Simulation summary

At the LDA level, CsRbMg2Cl6 (Fm-3m, no. 225) shows an electron effective mass of 0.36 m₀.
According to PBEsol, BaSrGa4 (F-43m) has a DOS within ~0.2 eV of E_F of 0.562 states/eV per atom, a G_H of 32.12 GPa, a Hill Young's modulus E_H of 78.25 GPa, a single-crystal elastic constant C11 of 86.98 GPa, a single-crystal elastic constant C12 of 25.88 GPa and a single-crystal elastic constant C44 of 33.22 GPa.
According to LDA, Sn4N (Cmmm, no. 65) has an atomic volume of 22 Å³/atom.
According to r2SCAN, LiCdBiF6 (P3, no. 143) has an electron effective mass of 1.02 m₀.
In experiments on TiIr3 (Pm-3m), the volume is 14.36 Å³/atom (diffraction). At the r2SCAN level, L12 TiIr3 shows an atomic volume of 14 Å³/atom.
At the SevenNet-0+D3(BJ) (machine-learned potential) level, Cu2Al2SeSTe2 (C2, no. 5) (uniaxially strained by -1.5% along [010]) shows an atomic volume of 23 Å³/atom.
At the LDA level, In3TaS4 (I-43m, no. 217) shows a computed energy band gap of 1.6 eV.
At the GW (G0W0@r2SCAN) level, K2SF4Cl2 (I4/m, no. 87) shows a computed direct gap E_g,dir of 4.451 eV.
Experimentally, Cu2O (Pn-3m) at ambient pressure has a volume of 12.97 Å³/atom (diffraction). According to PET-OMAD-S (machine-learned potential), cuprite (Cu2O) (pressure: 4 GPa) has an atomic volume of 12 Å³/atom.
At the HISS level, Sn2Cd4SeTe5 (P3m1, no. 156) shows an atomic volume of 28 Å³/atom.
At the optB86b-vdW level, AgNi2VS4 (P-42m, no. 111) (uniaxially strained by +1.2% along [110]) shows a net spin moment of 0.2 μB per atom.
According to LDA (VWN), Cu3Au-type PdCu3 (pressure: 3 GPa) has a DOS within ~0.2 eV of E_F of 0.386 states/eV per atom and a mean carrier speed at the Fermi energy of 6.878 10⁵ m/s.
At the r2SCAN level, LiNiH3 (Pm-3m) shows an atomic volume of 7 Å³/atom.
Experiment gives Si3N4 (Fd-3m) a band gap of 5.05 eV. According to PBE0, gamma-Si3N4 (Fd-3m) has a computed energy band gap of 5.6 eV.
At the PBEsol+D3 level, SiGeO4 (Cc, no. 9) shows a computed direct gap E_g,dir of 4.776 eV.
At the PET-MAD-S 1.6 (machine-learned potential) level, KNaSrSn (F-43m) shows a v_L (polycrystal) of 3.063 km s⁻¹, a speed of sound (shear waves, polycrystal) of 1.653 km s⁻¹ and a Debye temperature Θ_D from the average sound velocity of 171.2 K.